Compound & Symmetry & System & measured & Functional & Calculated band gap [eV] \\
\hline
TiTa2NbC2 & Pm & - & - & r²SCAN+rVV10 & 0.0 \\
Ir$_4$TaMg$_3$ & P4/mmm & - & - & BEEF-vdW & 0.0 \\
Nb4W & I4/m & - & - & HSE & 0.0 \\
TiZrTe$_4$Br$_4$ & C2 & - & - & rev-vdW-DF2 & 0.2 \\
In$_2$Cu$_2$SSe$_3$ & C2 & - & CuInS0.5Se1.5 (alloy, I-42d): band gap = 1.0 eV (film, spray pyrolysis) & HSE & 0.9 \\
SnZrO$_4$ & Cmmm & at 2 GPa & - & HSE & 4.0 \\
Ca3Mg3In2 & P-62m & - & - & HSE & 0.0 \\
NiTa & P4/mmm & - & - & rMS-RPBEl & 0.0 \\
GeZr2S3Se3 & P3m1 & -1.5% biaxial strain in the (10-10) plane & - & rVV10 & 0.0 \\
AlTi$_2$N MAX phase & - & -1% [1$\bar{1}$00] uniaxial strain & unstrained AlTi2N (MAX phase, P63/mmc): band gap = 0 eV (a metal, no gap) & HSE & 0.0 \\
Al$_2$In$_3$P$_4$Sb & Imm2 & fixed In$_3$Al$_2$P$_4$As cell & - & PBEsol+D3(BJ) & 0.6 \\
TaAlO$_4$ & F$\bar{4}$3m & fixed AlVO$_4$ cell & - & LC-ωPBE & 11.9 \\
LaSi & Pnma & fixed ZrSi cell & - & HSE & 0.0 \\
cubic double perovskite NbAlSr$_2$O$_6$ & - & biaxially strained by +1% in the (110) plane & - & GGA-PBEsol & 3.0 \\
Ga$_2$Cd$_2$AgCuSe$_6$ & P1 & - & - & B3LYP & 1.0 \\
Ag$_3$Ir & Cmmm & fixed IrRh$_3$ cell & - & GGA-PBEsol & 0.0 \\
AlBN$_2$ & Pmc2$_1$ & biaxially strained by -1.2% in the (100) plane & - & RS-DDH & 6.2 \\
CaF2-type Al$_2$Pt & - & - & band gap = 0 eV (a metal, no gap) & HSE & 0.0 \\
AlNiRuNb & F$\bar{4}$3m & - & - & HISS & 0.0 \\
GaPt$_2$CaSr & Imm2 & (010) in-plane biaxial strain of -1.5%, no out-of-plane cell relaxation & - & r²SCAN & 0.0 \\
AlGaInP$_3$ & C222$_1$ & - & - & GW (G₀W₀@r²SCAN) & 2.2 \\
MgBaAsBr & P4/nmm & biaxially strained by +1% in the (110) plane & - & HSE & 1.8 \\
SnZrBa$_2$O$_6$ & Fm$\bar{3}$m & at 2 GPa & BaZr0.5Sn0.5O3 (alloy, Pm-3m) at ambient pressure: band gap = 4.2 eV (UV-vis diffuse reflectance at room temperature) & DD-RSH-CAM & 7.2 \\
BaCaMgTe3 & Cmcm & - & - & HSEsol & 2.2 \\
TiW & Pmm2 & - & - & MS-PBEl & 0.0 \\
Hg4SnSe3Te2 & R3m & - & - & HSE & 0.0 \\
Cu$_2$BeSiS$_4$ & I$\bar{4}$2m & biaxially strained by +1% in the (100) plane & - & EV93 & 1.7 \\
Mo$_3$S$_2$SeTe$_3$ & Cm & at 6 GPa & - & rVV10 & 0.4 \\
PdMn$_7$ & Im$\bar{3}$m & - & - & HSE & 0.0 \\
Sn$_2$Sc$_6$C & Fm$\bar{3}$m & fixed Sc$_6$Sn$_2$O cell & - & HSEsol & 0.0 \\
VTa$_5$N$_6$ & P$\bar{6}$ & - & - & HSE & 0.0 \\
3R-AlCuO$_2$ & - & - & - & rSCAN & 2.2 \\